Q: What does DFT-PBE give for CuPt-ordered GaP₀.₅As₀.₅?
A: The calculated minimum direct band gap is 0.718 eV.
When GaP0.5As0.5 (alloy, F-43m) is measured, the smallest direct gap is 2.04 eV (polycrystal, 1e+17 carriers per cm³, 300 K, electroreflectance).

Task: estimate the GW (G0W0@PBE) result for t-zirconium oxide (ε_[001] = -1%, uniaxial).
Answer: calculated minimum direct band gap 5.559 eV
When ZrO2 (tetragonal, P42/nmc) is measured, the smallest direct gap is 5.87 eV (film, nanostructure, 5 nm layers in Al2O3 nanolaminate, Al2O3 absorption subtracted, optical transmission and reflection).

Q: What does HSE06@PBE give for alpha-aluminium arsenate (+1.6% strain along [0001], no Poisson relaxation)?
A: The calculated minimum direct band gap is 5.700 eV.

Q: What does RPBE give for tantalum(V) oxide [Cmmm] (ε_[001] = -1.5%, uniaxial)?
A: The calculated minimum direct band gap is 2.887 eV.
Measurements on unstrained Ta2O5 (Amm2) find a band gap of 4.0 eV (powder, diffuse reflectance).

Task: estimate the DFT-HSE06 result for sodium bismuth disulfide [I4₁/amd].
Answer: calculated minimum direct band gap 1.364 eV
In experiments on NaBiS2 (alloy, Fm-3m), the band gap is 1.4 eV (nanostructure, optical absorption).

Q: What does DFT-PBE give for half-Heusler ScAuSn?
A: The calculated minimum direct band gap is 1.301 eV.

Q: What does PBE+D3 give for Cd₃HgS₃Se [Pm]?
A: The calculated minimum direct band gap is 0.582 eV.

Task: estimate the HSE06@PBE result for ZnSn₅O₆ [P4mm].
Answer: calculated minimum direct band gap 2.182 eV

Q: What does HSE06@PBE give for WMoO6 [P4cc] (at 2.5 GPa)?
A: The calculated minimum direct band gap is 2.513 eV.

Task: estimate the DFT-PBE result for GaSbN₂ [P3m1] (remark: doubtful: the gap is so narrow that the bands may be crossed or inverted).
Answer: calculated minimum direct band gap 0.572 eV

Task: estimate the DFT (LDA) result for bismuth orthotantalate [Cmc2₁].
Answer: calculated minimum direct band gap 2.895 eV
Experiment gives BiTaO4 (P-1) a band gap of 3.06 eV (powder, UV-vis diffuse reflectance).

Task: estimate the DFT-PBE result for Cs₄PbCl₆ [R-3c].
Answer: calculated minimum direct band gap 4.258 eV
When Cs4PbCl6 (R-3c) is measured, the optical gap is 4.32 eV (polycrystal, optical absorption).

Task: estimate the DFT-PBEsol result for LiMg14SbO16 [P4/mmm] (+1.5% biaxial strain in the (110) plane).
Answer: calculated minimum direct band gap 1.447 eV

Task: estimate the GW (G0W0@PBE) result for In₂O₂ClBr [Pmm2].
Answer: calculated minimum direct band gap 3.874 eV

Q: What does HSEsol give for zinc tin nitride [P-4m2]?
A: The calculated minimum direct band gap is 0.904 eV.

Task: estimate the rSCAN result for GeSnO₃ [Amm2] (at 7.5 GPa).
Answer: calculated minimum direct band gap 3.522 eV

Q: What does DFT-PBE give for Cu2TaNbS6 [Pmc21] (+0.8% uniaxial strain along [010])?
A: The calculated minimum direct band gap is 0.314 eV.

Task: estimate the HSEsol result for titanium orthosilicate [P-6m2] (ε_[1-100] = +3%, uniaxial).
Answer: calculated minimum direct band gap 5.720 eV

Task: estimate the DFT-HSE06 result for tetragonal barium titanium oxide [P4mm] (ε_[100] = -0.5%, uniaxial).
Answer: calculated minimum direct band gap 3.682 eV
As measured, unstrained BaTiO3 (tetragonal, P4mm) has a smallest direct gap of 3.13 eV (single crystal, 298 K, from k^2 extrapolation, optical absorption edge).

Task: estimate the PBE0 result for KCd₄P₃ [R-3m].
Answer: calculated minimum direct band gap 1.251 eV

Q: What does DFT-PBEsol give for 6H-carborundum [P6₃mc] (+2% (0001) biaxial strain, out-of-plane dimension fixed)?
A: The calculated minimum direct band gap is 3.016 eV.
As measured, unstrained SiC (cubic, F-43m) has a smallest direct gap of 6.0 eV (300 K).

Q: What does GW (G0W0@PBE) give for macedonite (lead titanium oxide)?
A: The calculated minimum direct band gap is 3.895 eV.

Task: estimate the rev-vdW-DF2 result for CuBiNCl [R3m].
Answer: calculated minimum direct band gap 0.644 eV

Q: What does DFT-r2SCAN give for Ti₂N₂O [Cmc2₁] (-2% (100) biaxial strain)?
A: The calculated minimum direct band gap is 2.552 eV.

Task: estimate the HSE06@PBE result for TaNbO5 [Pm] (+2% biaxial strain in the (001) plane).
Answer: calculated minimum direct band gap 3.912 eV

Q: What does HSE06@PBE give for monoclinic rubidium tantalate [C2/m] (ε_[010] = +3.6%, uniaxial)?
A: The calculated minimum direct band gap is 5.341 eV.

Q: What does DFT (LDA) give for antimony(III) sulfide [R-3m] (+0.5% (0001) biaxial strain) (remark: doubtful: the gap is so narrow that the bands may be crossed or inverted)?
A: The calculated minimum direct band gap is 0.132 eV.
Experimentally, unstrained Sb2S3 (Pnma) has a smallest direct gap of 1.72 eV (single crystal, direct, optical absorption).

Task: estimate the GW (G0W0@PBE) result for Ca3NP [Pm-3m].
Answer: calculated minimum direct band gap 1.357 eV

Task: estimate the r²SCAN+rVV10 result for monoclinic indium(II) selenide (+1.5% (010) biaxial strain).
Answer: calculated minimum direct band gap 1.381 eV
When unstrained InSe (rhombohedral, R3m) is measured, the smallest direct gap is 1.35 eV.

Task: estimate the DFT-PBE result for Mg₂HfGeO₆ [R3].
Answer: calculated minimum direct band gap 3.516 eV

Task: estimate the DFT-PBE result for trigonal potassium fluorogermanate (ε_[0001] = +0.5%, uniaxial).
Answer: calculated minimum direct band gap 6.143 eV

Q: What does PBE+D3(BJ) give for 2H-CuGaO2 [P63/mmc]?
A: The calculated minimum direct band gap is 1.471 eV.
When CuGaO2 (Pna21) is measured, the band gap is 1.47 eV (powder, diffuse reflectance absorption edge).